Computed values

La2PtGe2 (I41/amd) by r²SCAN → cell volume per atom 25 Å³ per atom
B2O3 (Imm2) by r²SCAN → cell volume per atom 7 Å³ per atom; vs experimental value: B2O3 (P3121): volume 9.05 Å³/atom (diffraction)
Cs2Pd3Se4 (Fmmm) by HSEsol → cell volume per atom 28 Å³ per atom
W3N5 (P4/nmm) by r²SCAN → cell volume per atom 13 Å³ per atom
Li3MnAl3O7 (R3m) by r2SCAN+U → cell volume per atom 9 Å³ per atom
BaCo2SnN2 (P-1) by r²SCAN → cell volume per atom 18 Å³ per atom
Sr3Al3N5 (P-1) by HSE06 → cell volume per atom 15 Å³ per atom
AlZrBO5 (C2/c) by r²SCAN → cell volume per atom 9 Å³ per atom
BaYGe2 (Cmcm) by r²SCAN → cell volume per atom 28 Å³ per atom
CrP2N5 (P-1) by r2SCAN+rVV10 → cell volume per atom 13 Å³ per atom
SrMo2O4 (Pmmn) by r²SCAN → cell volume per atom 13 Å³ per atom
ScPd3 (Fm-3m) by r2SCAN+rVV10 → cell volume per atom 16 Å³ per atom; vs experimental value: ScPd3 (Pm-3m): volume 15.50 Å³/atom (diffraction)